Task: estimate the optB88-vdW result for the (100) surface plane of ordered W0.5Mo0.5Si2 in C2/m, no. 12 (3.9 Å thick layer).
Answer: electronic DOS in a window of about ±0.2 eV centered on the Fermi energy 1.125 states/eV per atom

Task: estimate the DFT (r2SCAN) result for N substituting for C (next to 1 Si and 3 Ti) in TiSiC2 in R3m (1 in 14).
Answer: substitution energy -2.4 eV

Task: estimate the DFT (PBEsol) result for NiRuSi4 in P4/mmm (remark: doubtful: the cell and its end members may not have kept one structure).
Answer: NiSi2–RuSi2 mixing energy (Fm-3m endmembers as reference) -55.96 meV atom⁻¹

Task: estimate the PET-OMat-S (machine-learned potential) result for Cd5HgS5Se in P31m, no. 157.
Answer: bulk modulus 51 GPa

Q: What does PBE+D3(BJ) give for an ultrathin sheet of monoclinic indium monoselenide in C2/m, no. 12 (4 ML)?
A: The electron affinity χ is 4.2 eV.
Measurements on InSe (layered, R3m) find an electron affinity of 4.45 eV (few layers).

Q: What does AM05 give for the (111) surface of bcc Fe in Im-3m (7.2 Å film)?
A: The electronic DOS in a window of about ±0.2 eV centered on the Fermi energy is 1.241 states/eV per atom, the degree of spin polarisation around EF is 4.28 % and the largest local magnetic moment (spin contribution) is 2.931 μ_B.

Q: What does PET-OMat-S (machine-learned potential) give for hafnium tritelluride (HfTe3) in P21/m, no. 11 (remark: doubtful: it includes the strain energy of another functional's geometry)?
A: The formation energy is -0.6 eV/atom.

Q: What does DFT (PBEsol) give for the (001) surface plane of Ni3Sb4 in C2/m, no. 12 (10.4 Å thick layer)?
A: The γ_surf is 0.4 J/m2.

Q: What does DFT (LDA) give for ordered Ga1.5Al0.5O3 in Cm, no. 8?
A: The computed width of the largest electronic gap close to EF is 2.646 eV and the computed ε(lowest unoccupied) − ε(highest occupied) is 2.646 eV.
In experiments on Ga1.5Al0.5O3 (alloy, monoclinic beta, C2/m), the band gap is 5.15 eV (film, XPS energy loss onset).

Q: What does rSCAN give for Sb substituting for Si (site 2 of 2) in HfSiC2 in P3m1 (1 in 8)?
A: The total spin moment per cell is 1 μ_B and the largest local magnetic moment (spin contribution) is 0.087 μ_B.

Q: What does DFT (LDA) give for ZrSn3S8 in P2/m, no. 10?
A: The computed minimum direct band gap is 0.762 eV.

Q: What does DFT (PBE) give for a Cr_Fe center in B2 CoFe in Pm-3m, no. 221 (1 of 16 replaced)?
A: The lattice parameter along the a axis is 2.848 Å, the ⟨d⟩ from the doped site to its 8 NNs is 2.482 Å and the ΔV/V (per-atom volumes) is 0.233 %.